Simulation summary

As measured, Rb2O (Fm-3m) has a volume of 25.52 Å³/atom (diffraction). With r2SCAN+rVV10, we obtain for Rb2O (No. 136) a volume of 29.4 Å³ per atom.